Calculated properties

Crystal  Space group  Case  measured  Functional  Remark  Result
D022 Al3V  -  +2.4% shear, axes [100] and [001]  -  WC  -  reflectance R at λ = 589 nm 55.13 %; n(589 nm) 5.192; 589 nm extinction coefficient 2.819; n(193 nm) 0.859; 193 nm extinction coefficient 3.141
HfFeCoIn  F-43m  on the lattice of TiFeCoIn  -  DFT-PBEsol  -  D(E) averaged from about 0.2 eV below to about 0.2 eV above E_F 0.239 states/eV per atom; average v_F 2.579 10⁵ m/s; largest single-site spin moment (m_max) 0.000 μ_B
Ni2Co3Ru2  R3m  -  -  SevenNet-0 (machine-learned potential)  not the ground state  atomic volume 12.0 Å³ per atom
RuB  Immm  -  -  SG4  -  atomic volume 10.1 Å³ per atom
Pb2Cu2ZnO2S2  I4/mmm  -  -  DFT (r2SCAN)  -  orientationally averaged effective hole mass (harmonic average) 0.813 m_0
CdK4Cl6  R-3c  biaxially strained by -3% in the (0001) plane  -  evGW0@r²SCAN  -  calculated E_g (direct) 7.297 eV
Cu3Ti2  P4/nmm  biaxially strained by +3.6% in the (001) plane  unstrained Cu3Ti2 (P4/nmm): volume = 13.67 Å³/atom (diffraction)  DFT (r2SCAN)  -  atomic volume 14.1 Å³ per atom
Ni4IrW  F-43m  -  -  DFT (r2SCAN)  -  atomic volume 11.6 Å³ per atom